Pd6MoV in P63/mmc, No. 194 was studied in r2SCAN, where its calculated band gap equals 0.00 eV.

MgLiBO3 in C2/c, No. 15 was studied in PBE0, where its volume equals 9.4 Å³/atom.

Within r2SCAN, LaTaN3 in Pbam is found to have a formation energy of -1.36 eV/atom.

Within r2SCAN+rVV10, LuAgF4 in I41/amd, No. 141 is found to have a shear modulus of 31 GPa and a Young's modulus of 84 GPa.

Within r2SCAN, RhBa2NaO6 in Imm2, No. 44 is found to have a volume of 14.4 Å³/atom.

AcKPoTe in P-6m2, No. 187 was studied in PBEsol, fully quasi-harmonic, where its mean linear thermal expansion at 300 K in the full quasi-harmonic approximation by PBEsol equals 22.0 10⁻⁶/K.

V3GeN in Cmcm, No. 63 was studied in r2SCAN, where its bulk modulus equals 210 GPa.

Within r2SCAN+U, Cs5Co2O9 in P1, No. 1 is found to have a formation energy of -1.19 eV/atom.

CrRbO2 in R-3m, No. 166 (start: HSE06) was studied in G0W0@HSE06, where its band gap by G0W0 from HSE06 equals 4.36 eV, its least direct gap within one spin by G0W0 from HSE06 equals 5.16 eV, its splitting of the conduction edge between the spins by G0W0 from HSE06 equals 0.68 eV and its splitting of the valence edge between the spins by G0W0 from HSE06 equals 1.50 eV.

ScYB8 in P4/mbm, No. 127 was studied in r2SCAN, where its net magnetic moment equals 0.00 μB/atom.

Within r2SCAN, PdGdKO3 in C2/m, No. 12 is found to have a density of 6.44 g/cm³, an energy above competing phases of 1 meV/atom and a cohesive energy of 5.08 eV/atom.

ZnP2 in P41212 was studied in HSE06, where its calculated least direct gap equals 2.30 eV, its density equals 3.53 g/cm³ and its energy above competing phases equals -116 meV/atom. In the lab, ZnP2 (P41212) shows a smallest direct gap of 2.46 eV (optical spectra) and a density of 3.51 g/cm³ (tetragonal).

Be15Ni8Ta6 in Fm-3m, No. 225 was studied in r2SCAN, where its volume equals 10.3 Å³/atom.

Within r2SCAN, NaKS in P4/nmm, No. 129 is found to have a density of 2.02 g/cm³, an energy above competing phases of 6 meV/atom and a cohesive energy of 2.92 eV/atom.

Within r2SCAN+rVV10, Li2NiS2 in P-3m1 is found to have a formation energy of -0.99 eV/atom.

Within HSE06, Cs2TeO3 in P321, No. 150 is found to have a calculated band gap of 4.71 eV.

Within PBE, Os2ErSi2 in I4/mmm, No. 139 is found to have a shear modulus of 83.4 GPa and a Young's modulus of 216 GPa.

Si8SbAs in R3m, No. 160 was studied in HSE06, where its calculated band gap equals 0.87 eV.

Within r2SCAN+U, LiMn2O4 in Pmn21 is found to have a net magnetic moment of 1.00 μB/atom.

Within r2SCAN, Cd6Y2O9 in P-31m, No. 162 is found to have a net magnetic moment of 0.00 μB/atom.

Within r2SCAN+rVV10, Cr2OSe2 in I4/mmm, No. 139 is found to have a largest atomic moment of 2.32 μB, a magnetisation of 0.00 T and a lead of parallel spins over the best other order of -264.6 meV per magnetic atom.

Within r2SCAN+U, NiCs3GeO5 in Cc, No. 9 is found to have a net magnetic moment of 0.00 μB/atom.

Within r2SCAN, KBiO2 in C2/c is found to have a density of 6.09 g/cm³, an energy above competing phases of -42 meV/atom and a cohesive energy of 3.70 eV/atom.

PbCsAs in R3m, No. 160 was studied in r2SCAN+rVV10, where its bulk modulus equals 25 GPa.

RbAsO2 in Pbcm was studied in DD-r2SCANH with spin-orbit coupling, where its calculated band gap equals 6.66 eV.

CsI3 in Pnma, No. 62 was studied in PBE, where its density equals 3.98 g/cm³, its energy above competing phases equals -12 meV/atom and its cohesive energy equals 2.01 eV/atom. In the lab, CsI3 (Pnma) shows a density of 4.47 g/cm³.

Within r2SCAN+rVV10, CoYTe in F-43m, No. 216 is found to have a density of 7.52 g/cm³, an energy above competing phases of 323 meV/atom and a cohesive energy of 4.68 eV/atom.

PbNiSc in Pnma, No. 62 was studied in r2SCAN, where its volume equals 18.9 Å³/atom.

Within r2SCANh, CdSrAsH in R-3m, No. 166 is found to have a volume of 22.7 Å³/atom.

Within r2SCAN+U, MnOF2 in Cc, No. 9 is found to have a density of 4.32 g/cm³.

Within r2SCAN+rVV10, Ac3K2Te4 in P-3m1, No. 164 is found to have a net magnetic moment of 0.00 μB/atom.

Within HSE06, Cs3BO3 in P63/m, No. 176 is found to have a calculated band gap of 3.08 eV.